Simulation summary

Measurements on Li8PbO6 (R-3) at ambient pressure find a volume of 9.24 Å³/atom (diffraction).
Task: estimate the PET-MAD-S 1.6 (machine-learned potential) result for Li₈PbO₆ [R3̄, No. 148] (2.5 GPa).
Answer: atomic volume 8.9 Å3/atom

Q: What does DFT-PBEsol give for Na₄CuPdF₈ [P1̄, No. 2] ((100) in-plane biaxial strain of +1.6%)?
A: The atomic volume is 13.0 Å3/atom.

In the lab, unstrained SiC (R3m) shows a volume of 10.33 Å³/atom (diffraction).
Task: estimate the DFT-r2SCAN result for SiC [I-4m2] (+1% biaxial strain in the (001) plane).
Answer: atomic volume 10.8 Å3/atom

Q: What does MACE-MPA-0 (machine-learned potential) give for Ge3Si3N8 [R3] (-0.75% uniaxial strain along [0001])?
A: The atomic volume is 10.7 Å3/atom.

Task: estimate the DFT-r2SCAN result for Ti₃Nb₂VN₆ [Amm2, No. 38].
Answer: atomic volume 9.8 Å3/atom

Q: What does DFT (LDA) give for LiAgF₂ [Pmn2₁, No. 31]?
A: The atomic volume is 11.7 Å3/atom.

In the lab, unstrained Ag5PS4Cl2 (Amm2) shows a volume of 21.53 Å³/atom (diffraction).
Q: What does PET-OMAD-S (machine-learned potential) give for Ag₅PS₄Cl₂ [Amm2, No. 38] (under uniaxial strain of +3% in the [001] direction)?
A: The atomic volume is 20.7 Å3/atom.

Q: What does GFN1-xTB (tight binding) give for ordered Si₀.₅Ge₀.₅ [R3m, No. 160]?
A: The atomic volume is 23.1 Å3/atom.

Task: estimate the MACE-MPA-0 (machine-learned potential) result for SrCaNi₅Zn₅ [Cmm2, No. 35] (under uniaxial strain of +1.5% in the [100] direction).
Answer: atomic volume 16.1 Å3/atom

Task: estimate the WC result for Li₂Ta₂P₃Cl₃ [Amm2, No. 38].
Answer: atomic volume 17.9 Å3/atom

When SbAl (F-43m) is measured, the volume is 28.86 Å³/atom (diffraction).
Task: estimate the SevenNet-l3i5 (machine-learned potential) result for SbAl [I4₁/amd, No. 141] (remark: doubtful: it relaxed to a cell whose proportions differ from the given one's by over 8%).
Answer: atomic volume 22.6 Å3/atom

Task: estimate the r2SCAN+D3(BJ) result for MoSnSi [P3₂12, No. 153] ((0001) in-plane biaxial strain of -3%).
Answer: atomic volume 15.5 Å3/atom

Task: estimate the PET-OMAD-S (machine-learned potential) result for ordered In₀.₅Al₀.₂₅Ga₀.₂₅P [P3m1, No. 156].
Answer: atomic volume 22.8 Å3/atom

Q: What does DFT-PBE give for HfZrTi₄N₆ [P3m1, No. 156]?
A: The atomic volume is 10.4 Å3/atom.

Task: estimate the DFT-PBEsol result for Au₄GaPb [R3, No. 146] (6 GPa).
Answer: atomic volume 18.4 Å3/atom

Experiment gives Ge (Fd-3m) a volume of 22.64 Å³/atom (298 K, diffraction).
Task: estimate the PET-MAD-S 1.6 (machine-learned potential) result for diamond-cubic Ge [Fd3̄m, No. 227].
Answer: atomic volume 23.0 Å3/atom